Calculated properties

1. CuSiO₃ in Pmma, orthorhombic, Sc-on-Cu substitution, 8.33% Sc: HSE06+D3(BJ) (remark: not the ground state) theoretical widest band gap in the vicinity of the Fermi level 3.075 eV, theoretical energy of the lowest unoccupied state relative to the highest occupied state 0.097 eV, net spin magnetic moment per cell 10 Bohr magnetons, maximum local spin moment 0.775 Bohr magnetons; vs experiment: undoped CuSiO3 (dehydrated dioptase, R-3): band gap = 3.52 eV (powder, 300 K, UV-VIS reflectance)
2. CdZn₃O₄ in Pm, monoclinic, neutral Zn vacancy (site 1 of 6), 32-atom cell: DFT-r2SCAN theoretical widest band gap in the vicinity of the Fermi level 0.638 eV, theoretical energy of the lowest unoccupied state relative to the highest occupied state 0.000 eV; vs experiment: CdZn3O4 (alloy, P63mc): band gap = 2.46 eV (film, near-band-edge luminescence)
3. H₆CdI₂C₂N₂O₂ in P1̄, triclinic: rev-vdW-DF2 theoretical widest band gap in the vicinity of the Fermi level 2.781 eV, theoretical energy of the lowest unoccupied state relative to the highest occupied state 2.781 eV
4. Ga₇P₄As₃ in Cm, monoclinic: r2SCAN+D3(BJ) theoretical widest band gap in the vicinity of the Fermi level 1.542 eV, theoretical energy of the lowest unoccupied state relative to the highest occupied state 1.542 eV
5. orthorhombic SrSnO₃ in Pnma, orthorhombic, S-on-O substitution (5-fold site), 4.17% S: HSEsol theoretical widest band gap in the vicinity of the Fermi level 3.149 eV, theoretical energy of the lowest unoccupied state relative to the highest occupied state 3.149 eV; vs experiment: undoped SrSnO3 (Pnma): optical gap = 4.1 eV (roughly, an indirect gap, at an unstated temperature)
6. MgHg₂Zn₂S₅ in R3m, rhombohedral: DFT-HSE06 theoretical widest band gap in the vicinity of the Fermi level 1.688 eV, theoretical energy of the lowest unoccupied state relative to the highest occupied state 1.688 eV
7. wurtzite-derived MgGeN₂, As-on-Mg substitution, 12.5% As: TASK theoretical widest band gap in the vicinity of the Fermi level 0.991 eV, theoretical energy of the lowest unoccupied state relative to the highest occupied state 0.991 eV; vs experiment: MgGeN2 (Pna21): band gap = 4.28 eV (film, optical transmittance)
8. Cd₅ZnSe₂Te₄ in P3m1, trigonal, neutral Se vacancy (site 1 of 2), 48-atom cell: DD-RSH-CAM theoretical widest band gap in the vicinity of the Fermi level 1.488 eV, theoretical energy of the lowest unoccupied state relative to the highest occupied state 1.488 eV
9. NaBi₃O₄Br₂ in Amm2, orthorhombic: HISS+SOC theoretical widest band gap in the vicinity of the Fermi level 3.228 eV, theoretical energy of the lowest unoccupied state relative to the highest occupied state 3.228 eV
10. Cd₄Se₃Te in P3m1, trigonal: DFT-HSE06 theoretical widest band gap in the vicinity of the Fermi level 0.822 eV, theoretical energy of the lowest unoccupied state relative to the highest occupied state 0.822 eV
11. La₂LuScO₆ in P6̄m2, hexagonal, Cl-on-O substitution (next to 3 Lu), 1 in 24: DD-r2SCANH (remark: doubtful: the cell, or its vacuum, may be too small for this result) theoretical widest band gap in the vicinity of the Fermi level 2.833 eV, theoretical energy of the lowest unoccupied state relative to the highest occupied state 2.833 eV
12. tetragonal BaO₂: DFT-HSE06 theoretical widest band gap in the vicinity of the Fermi level 3.723 eV, theoretical energy of the lowest unoccupied state relative to the highest occupied state 3.723 eV
13. Bi₂Se₃O₁₀ in C2/c, monoclinic, Mn-on-Se substitution (3-fold site), 1 in 6: DD-r2SCANH theoretical widest band gap in the vicinity of the Fermi level 3.990 eV, theoretical energy of the lowest unoccupied state relative to the highest occupied state 3.990 eV, net spin magnetic moment per cell 3 Bohr magnetons, maximum local spin moment 2.947 Bohr magnetons
14. CaSn2O4 in Imma, Na substituting for Ca, 25% Na: DFT (LDA) theoretical widest band gap in the vicinity of the Fermi level 1.353 eV, theoretical energy of the lowest unoccupied state relative to the highest occupied state 0.000 eV
15. Zn₂Sn₂P₃Sb in C2, monoclinic, Bi-on-Sb substitution, 1 in 4: HSEsol theoretical widest band gap in the vicinity of the Fermi level 0.996 eV, theoretical energy of the lowest unoccupied state relative to the highest occupied state 0.996 eV
16. CaBi₂O₆ in P3̄1m, trigonal, neutral Bi vacancy, 27-atom cell: MS-B86bl theoretical widest band gap in the vicinity of the Fermi level 0.685 eV, theoretical energy of the lowest unoccupied state relative to the highest occupied state 0.000 eV
17. K2NaSbCl6 in R3, Cs substituting for K (site 2 of 2), 1 in 8: DFT-HSE06 theoretical widest band gap in the vicinity of the Fermi level 4.129 eV, theoretical energy of the lowest unoccupied state relative to the highest occupied state 4.129 eV
18. Ba₂ZrSnO₆ in I4/mmm, tetragonal, H-on-O substitution, 1 in 18: r2SCAN+D3(BJ) theoretical widest band gap in the vicinity of the Fermi level 2.831 eV, theoretical energy of the lowest unoccupied state relative to the highest occupied state 0.062 eV; vs experiment: undoped BaZr0.5Sn0.5O3 (alloy, Pm-3m): band gap = 4.2 eV (UV-vis diffuse reflectance at room temperature)
19. Zr3WN6 in Cmc21: DD-RSH-CAM+SOC theoretical widest band gap in the vicinity of the Fermi level 2.610 eV, theoretical energy of the lowest unoccupied state relative to the highest occupied state 2.610 eV
20. InHS in P1̄, triclinic, neutral In vacancy, 24-atom cell: rVV10 theoretical widest band gap in the vicinity of the Fermi level 0.495 eV, theoretical energy of the lowest unoccupied state relative to the highest occupied state 0.000 eV
21. tetragonal AgInSe₂, Nb-on-In substitution, 1 in 8: DFT-HSE06 theoretical widest band gap in the vicinity of the Fermi level 0.471 eV, theoretical energy of the lowest unoccupied state relative to the highest occupied state 0.302 eV, net spin magnetic moment per cell 2 Bohr magnetons, maximum local spin moment 1.409 Bohr magnetons; vs experiment: undoped AgInSe2 (chalcopyrite, I-42d): band gap = 1.22 eV (300 K, optical absorption)
22. Al₅P₄Sb in I4̄, tetragonal, S-on-P substitution, 1 in 16: DFT-HSE06 theoretical widest band gap in the vicinity of the Fermi level 1.965 eV, theoretical energy of the lowest unoccupied state relative to the highest occupied state 0.000 eV
23. HfSn₃S₅Se₃ in Cm, monoclinic, Te-on-Se substitution (site 2 of 3), 1 in 6: DFT-HSE06 theoretical widest band gap in the vicinity of the Fermi level 0.825 eV, theoretical energy of the lowest unoccupied state relative to the highest occupied state 0.825 eV
24. Sn₂Se₃ in Cc, monoclinic, neutral Sn vacancy (4-fold site), 30-atom cell: M05-2X theoretical widest band gap in the vicinity of the Fermi level 3.115 eV, theoretical energy of the lowest unoccupied state relative to the highest occupied state 3.115 eV